DFT results

With r²SCAN, we obtain for CoRu6 (space group R-3m, #166) (remark: doubtful: it includes the strain energy of another functional's geometry) an E_f of 0.17 eV/atom.
With PET-OMAD-S (machine-learned potential), we obtain for V6PdSn (space group P3, #143) an E_f of -0.12 eV/atom.
With r2SCAN+D3(BJ), we obtain for Mo2ReSnS8 (space group Amm2, #38) (remark: doubtful: it includes the strain energy of another functional's geometry) an E_f of -0.55 eV/atom.
Calculations on TaRu4 (space group I4/m, #87) with PBEsol+DMFT yield a calculated band gap of 0.00 eV.
With GGA-PBEsol, we obtain for quaternary Heusler CrFeCoGe (space group F-43m) (-1.6% biaxial strain in the (001) plane) an atomic orbital magnetic moment (most magnetic element) of -0.009 μ_B, an elastic strain energy of 2.272 meV/atom and a mean in-plane stress σ∥ (positive = tensile) of -1.817 GPa.
Calculations on Mo4Rh3Ni3 (space group P3m1) with GGA-PBEsol yield an average volume per atom of 13.5 Å³/atom.
Calculations on Hf3ZrS2Se6 (space group P3m1, #156) with MACE-MPA-0+D3(BJ) (machine-learned potential) yield an E_f of -1.45 eV/atom.
Calculations on Pb4Hg2SeTe5 (space group Cm, #8) with M08-HX yield a calculated band gap of 3.13 eV.
With SevenNet-l3i5 (machine-learned potential), we obtain for WPd4 (space group I4/m) a lowest optical phonon frequency at Γ (imaginary shown as negative) of 116.9 cm-1.
With HSE06+D3, we obtain for C3F5AuClN (space group P2_1/m, #11) a crystallographic density Dx of 3.403 g/cm3, a nearest-neighbor distance averaged over all atoms of 1.437 Å, a lattice parameter a of 5.203 Å, a lattice parameter b of 7.023 Å, a lattice parameter c of 10.19 Å and a conventional unit-cell parameter β of 98.54 degrees.
With r²SCAN, we obtain for AsS (space group P-3m1) a calculated band gap of 0.22 eV. Measurements on AsS (realgar, P21/c) find a band gap of 2.5 eV.
With HSE06, we obtain for Co2Pd2Cu (space group I4mm) a magnetic moment per atom of 0.85 μB per atom.
Calculations on RbBe4As3 (space group P4/mmm, #123) (on the lattice of CsBe4As3) with BEEF-vdW yield a calculated minimum vertical band gap of 0.931 eV.
Calculations on SrBi2S4 (space group R-3m, #166) with HSE06+D3(BJ) yield an average volume per atom of 25.2 Å³/atom.
Calculations on Nb8Mn (space group I4/mmm, #139) with HISS yield a calculated band gap of 0.00 eV.
With HSE06, we obtain for TiZn7 (space group Fm-3m) an E_f of -0.06 eV/atom.
With GFN1-xTB (tight binding), we obtain for titanium monosulfide (space group P-6m2, #187) (at 4 GPa) an average volume per atom of 15.1 Å³/atom. Experiment gives TiS (R-3m) at ambient pressure a volume of 14.86 Å³/atom (diffraction).
With GGA-PBEsol, we obtain for ordered MgTe0.5Se2.5 (space group C2/c, #15) an E_f of -0.51 eV/atom.
With r²SCAN, we obtain for Sc4Ag2LiAl (space group R-3m, #166) an average volume per atom of 20.1 Å³/atom.
Calculations on RuSe4 (space group C2/m, #12) (+3% biaxial strain in the (001) plane) with r²SCAN yield a calculated band gap of 0.00 eV.
Calculations on W3Se4STe (space group Cm, #8) with HSE06+D3(BJ) yield a calculated minimum vertical band gap of 1.986 eV.
Calculations on HfSiO4 (space group Cmmm) (on the lattice of TiSiO4) with GGA-PBEsol yield a lowest optical phonon frequency at Γ (imaginary shown as negative) of -81.10 cm-1, a mean high-frequency relative permittivity of 4.294 and a n∞ (orientational average) of 2.072. In the lab, unstrained HfSiO4 (phase not stated) shows an electronic permittivity of 3.8.
With r²SCAN, we obtain for U4Te3O4 (space group I4/mmm, #139) (+4.5% uniaxial strain along [001]) a maximum spin magnetic moment on a single atom of 2.553 μ_B.
With LDA, we obtain for SnReSe4 (space group P2/m, #10) a magnetic moment per atom of 0.06 μB per atom.
With MACE-MPA-0 (machine-learned potential), we obtain for Ir3AgCu2 (space group P3m1, #156) (-0.5% biaxial strain in the (10-10) plane) an elastic strain energy of 0.780 meV/atom and a mean in-plane stress σ∥ (positive = tensile) of -1.778 GPa.
With HSE06, we obtain for MgZrZn (space group P4/nmm, #129) a calculated band gap of 0.00 eV.
Calculations on IrRh3Al12 (space group Imm2) (+3.6% shear strain between [100] and [001]) with BEEF-vdW yield a calculated band gap of 0.00 eV.
Calculations on Au7Co (space group Fm-3m, #225) (on the lattice of Ir7Co) with PBEsol+DMFT yield a calculated band gap of 0.00 eV.
With PET-OMat-S (machine-learned potential), we obtain for Mn6GaGe (space group P4/mmm) (+2% biaxial strain in the (100) plane, other dimensions held) an elastic strain energy of 9.044 meV/atom and a mean in-plane stress σ∥ (positive = tensile) of 6.154 GPa.
Calculations on C3H6N8 (space group P-1, #2) with rVV10 yield an average volume per atom of 8.5 Å³/atom. When it is measured, the volume is 8.57 Å³/atom (150 K, diffraction).
With LDA, we obtain for Y2AuPt3 (space group P4mm) (on the lattice of Y2AuAg3) (remark: doubtful) a DOS within ~0.2 eV of EF of 0.458 states/eV per atom.
With r²SCAN, we obtain for TiNbW2Al12 (space group Pmmm) (+1.5% uniaxial strain along [100]) an average volume per atom of 15.3 Å³/atom.